Simulation summary

| Compound | Symmetry | System | Theory | Remark | Result | experiment |
|---|---|---|---|---|---|---|
| AlGaPAs | Fmm2, orthorhombic | - | PET-OMat-S (machine-learned potential) | - | relative energy vs. P$\bar{4}$m2 ordering -0.038 meV atom⁻¹ | - |
| tetragonal HfO$_{2}$ | - | - | PBE | - | calculated smallest valence-to-conduction band gap at the same k-point 4.792 eV | HfO2 (monoclinic, P21/c): smallest direct gap 5.61 eV (powder, 300 K, diffuse reflectance) |
| MgSnZn2O4 | C2/m | - | LDA | - | calculated smallest valence-to-conduction band gap at the same k-point 1.289 eV | - |
| VO$_{2}$ | P4$_{2}$/mnm, tetragonal | using the SnO$_{2}$ cell parameters | PET-OMat-S (machine-learned potential) | - | lowest zone-center optical phonon frequency (negative if imaginary) -277.8 cm^-1 | - |
| RbScTa2O6 | I-42m | - | PBE | - | density of states within about 0.2 eV of the Fermi energy 0.632 states/eV per atom | - |
| ordered HfS₀.₅Se₀.₅Te | P3m1, #156 | P3m1 site ordering, fraction of unlike pairs = 30% | PW91 | - | density of states within about 0.4 eV of the Fermi energy 0.236 states/eV per atom | - |
| PdTeSe | P3m1 | +3% biaxial strain in the (0001) plane | PBE+D3(BJ) | - | average volume per atom 21.9 Å³/atom | - |
| ordered TiSe$_{0.25}$S$_{1.75}$ | - | nanosheet, +0.75% uniaxial strain along the shortest lattice vector | r²SCAN | doubtful: the cells may differ in a second way, such as a distortion that only some of them made, so their differences needn't come from the stated change | electron affinity χ 5.70 eV | - |
| Ta2O5 | Pmm2 | - | PBE | - | E$_{form}$ -2.81 eV/atom | Ta2O5 (phase not stated): formation enthalpy -2050 kJ/mol (293 K) |
| AlCr₂NbSe₆ | R3 | - | MACE-MPA-0 (machine-learned potential) | - | average volume per atom 21.1 Å³/atom | - |
| ScSn$_{3}$Si$_{4}$ | Pm$\bar{3}$m, cubic | - | PBE | - | bulk modulus K 67 GPa | - |
| In3GaP4 | R3m | - | PBEsol | - | E$_{form}$ -0.23 eV/atom | - |
| ordered In$_{0.5}$Sc$_{0.5}$N | P3m1, trigonal | using the InGaN$_{2}$ cell parameters | PBEsol | - | bulk modulus K 214 GPa | - |
| ilmenite MgSnO$_{3}$ | - | - | rigid-ion Morse (force field) | - | Voigt–Reuss–Hill shear modulus 68.83 GPa; Hill-averaged Young's modulus 179.1 GPa; C$_{11}$ 286.3 GPa; C$_{12}$ 115.6 GPa; C$_{13}$ 84.18 GPa; C$_{33}$ 225.6 GPa | - |
| B2 RbCl | - | +3% (111) biaxial strain | SevenNet-0+D3(BJ) (machine-learned potential) | - | E$_{strain}$ 4.687 meV atom⁻¹; mean in-plane normal stress in the tension-positive convention 0.798 GPa | - |
| YScAlN$_{3}$ | Imm2, orthorhombic | +2.4% axial strain in the [001] direction | PET-OMAD-S (machine-learned potential) | - | E$_{strain}$ 7.233 meV atom⁻¹; stress along the uniaxial loading direction (positive for tension) 8.178 GPa | - |